{"compound": "Ca2PrRh", "space_group": "Cmcm", "method": "r²SCAN", "cell volume per atom [Å^3/atom]": 30.9}
{"compound": "BBe2FO3", "space_group": "R-3c", "method": "r²SCAN", "cell volume per atom [Å^3/atom]": 10.1, "observed": "volume 10.16 Å³/atom (153 K, diffraction)"}
{"compound": "MgTb", "space_group": "Fd-3m", "method": "r²SCAN", "cell volume per atom [Å^3/atom]": 27.6, "observed": "MgTb (Pm-3m): volume 26.96 Å³/atom (diffraction)"}
{"compound": "Hf3InN2", "space_group": "P6_3/mmc", "method": "r²SCAN", "cell volume per atom [Å^3/atom]": 14.9}
{"compound": "Y2HfO5", "space_group": "Cmcm", "method": "r2SCAN+rVV10", "cell volume per atom [Å^3/atom]": 15.4}
{"compound": "Ag3Hf", "space_group": "Pmmn", "method": "r²SCAN", "cell volume per atom [Å^3/atom]": 17.9}
{"compound": "As5O14Sc", "space_group": "Pnma", "method": "r²SCAN", "cell volume per atom [Å^3/atom]": 13.6}
{"compound": "BiMn2O6", "space_group": "P-31m", "method": "r²SCAN", "cell volume per atom [Å^3/atom]": 11.1}
{"compound": "Sc2B3C2", "space_group": "Cmmm", "method": "r²SCAN", "cell volume per atom [Å^3/atom]": 10.4}
{"compound": "CaO3Si", "space_group": "Imma", "method": "r²SCAN", "cell volume per atom [Å^3/atom]": 9.1, "observed": "CaO3Si (P-1): volume 12.56 Å³/atom (diffraction)"}
{"compound": "marcasite-type P2Ru", "method": "r²SCAN", "cell volume per atom [Å^3/atom]": 14.6, "observed": "volume 14.42 Å³/atom (diffraction)"}
{"compound": "W2BeB", "space_group": "Amm2", "method": "r²SCAN", "cell volume per atom [Å^3/atom]": 10.8}
{"compound": "β-NNb2", "space_group": "P-31m", "method": "r²SCAN", "cell volume per atom [Å^3/atom]": 13.5}
{"compound": "SrZn2O3", "space_group": "Cmc21", "method": "r2SCAN0", "cell volume per atom [Å^3/atom]": 14.0}
{"compound": "O5W2", "space_group": "P2/m", "method": "r2SCAN+U", "cell volume per atom [Å^3/atom]": 13.4}
{"compound": "Al4GeC4", "space_group": "P63mc", "method": "r2SCAN+rVV10", "cell volume per atom [Å^3/atom]": 11.6}
{"compound": "Pt2Te", "space_group": "Fm-3m", "method": "r2SCAN+rVV10", "cell volume per atom [Å^3/atom]": 20.0}
{"compound": "MoNb2O8", "space_group": "P1", "method": "r2SCANh", "cell volume per atom [Å^3/atom]": 14.0}
{"compound": "C5ScTa4", "space_group": "R-3m", "method": "r²SCAN", "cell volume per atom [Å^3/atom]": 11.3}
{"compound": "Ga2LaRh", "space_group": "Cmcm", "method": "r²SCAN", "cell volume per atom [Å^3/atom]": 20.1}
{"compound": "BaCuF7In", "space_group": "C2/c", "method": "r2SCAN+U", "cell volume per atom [Å^3/atom]": 14.2}
{"compound": "Na2O2", "space_group": "P-62m", "method": "r2SCAN0", "cell volume per atom [Å^3/atom]": 11.9, "observed": "volume 12.40 Å³/atom (diffraction)"}
{"compound": "ordered HgSe0.8S0.2", "space_group": "R3m", "method": "r²SCAN", "cell volume per atom [Å^3/atom]": 28.8}
{"compound": "MnBr2", "space_group": "P-3m1", "method": "r2SCAN+U+rVV10", "cell volume per atom [Å^3/atom]": 26.9}